Calculated properties

Crystal, Space group, System, Functional, Remark, Calculated energy gap [eV], observed
wurtzite InP, P6_3mc, -, mBJ, -, 1.46, "InP (P63mc): band gap 1.42 eV (nanostructure, 300 K, photoluminescence)"
ordered Zr0.5Hf0.5O2, Pnc2, -, WC, -, 4.37, -
PtNi3PbSi, P3m1, -, TPSS, -, 0.00, -
cubic PbHfO3, Pm-3m, -, r²SCAN, -, 2.94, "PbHfO3 (perovskite, Pbam): band gap 3.4 eV (optical measurement)"
MgGeO2, P4mm, -, HSE06@PBE, -, 2.04, -
barium niobium oxide Ba4Nb2O9, P6_3/m, +0.8% (0001) biaxial strain, optB88-vdW, -, 3.63, -
ordered Ta0.25Nb0.75N, P-6m2, [0001] axis strained uniaxially by +1.5%, GGA-PBE, -, 0.00, -
cubic Li3Bi, Fm-3m, [111] axis strained uniaxially by -2.25%, LDA (VWN), -, 0.36, unstrained Li3Bi (Fm-3m): band gap 0.7 eV (thermal gap)
barium titanium tin oxide Ba2TiSnO6, P4/mmm, -0.8% (100) biaxial strain, HSE, -, 3.27, -
Pb2GaSbO6, P4/mmm, +1% (100) biaxial strain, PBE0@PBE, -, 2.41, -
Li2NbAsO6, R3, -1.5% uniaxial strain along [0001], HSE06@PBE, -, 4.81, -
tantalum selenide TaSe2, -, "atomically thin sheet, in the TaS2 lattice", GGA-PBEsol, -, 0.00, -
Li2PdH4, I4/mmm, -1.5% biaxial strain in the (001) plane, HSE06@PBE, "doubtful: the step to a band edge, which was taken from another method's bands, may not hold here", 2.29, -
intermetallic Ag2Bi, P6/mmm, -, LDA, -, 0.00, -
K2GeWF12, Cmmm, in the K2SnWF12 lattice, GGA-PBE, -, 1.41, -
chalcopyrite-type ZnGeP2, -, [001] axis strained uniaxially by +0.5%, HSE06@PBE, -, 1.88, "unstrained ZnGeP2 (chalcopyrite, I-42d): band gap 2.2 eV (0 K, direct)"